LDA run on AlB2-type ZrB2 (P6/mmm), pressure: 10 GPa finished: volume = 10 Å³/atom; vs observed: ZrB2 (P6/mmm) at ambient pressure: volume 10.18 Å³/atom (diffraction)
LDA run on ordered Mg2Sn0.5Ge0.5 (P4/mmm) finished: volume = 23 Å³/atom
r2SCAN run on NaCl-type SnAs finished: volume = 24 Å³/atom
PET-OMAD-S (machine-learned potential) run on NaInSe2 (I4/mcm) finished: volume = 25 Å³/atom; vs observed: NaInSe2 (R-3m): volume 23.79 Å³/atom (diffraction)
SevenNet-0 (machine-learned potential) run on Mg2Ni3P (R-3m) finished: volume = 13 Å³/atom
LDA run on antifluorite Rb2Te finished: volume = 47 Å³/atom
r2SCAN run on beta-TeO3 finished: volume = 11 Å³/atom; vs observed: volume 11.27 Å³/atom (diffraction)
PBEsol run on ScAlN2 (R3m), +1% uniaxial strain along [1-100] finished: volume = 12 Å³/atom
PET-OMat-S (machine-learned potential) run on antifluorite Rb2S finished: volume = 40 Å³/atom; vs observed: volume 37.31 Å³/atom (diffraction)
non-SCC DFTB (tight binding) run on rutile-type SiO2, [100] axis strained uniaxially by -1% finished: volume = 7 Å³/atom; vs observed: unstrained SiO2 (P42/mnm): volume 7.76 Å³/atom (diffraction)
r2SCAN run on Ru3Ag (P4/mmm) finished: volume = 14 Å³/atom
LDA run on BaMg2P2 (P-3m1) finished: volume = 24 Å³/atom
PBEsol run on CaLa3 (Pm-3m) finished: volume = 35 Å³/atom
PBE run on Ir2RhPt (I4/mmm) finished: volume = 15 Å³/atom
PBE+D3(BJ) run on SrGaSnH (P3m1), +1.6% biaxial strain in the (0001) plane finished: volume = 22 Å³/atom; vs observed: unstrained SrGaSnH (P3m1): volume 22.59 Å³/atom (diffraction)
PET-OMAD-S (machine-learned potential) run on MoSiC2 (R3m) finished: volume = 11 Å³/atom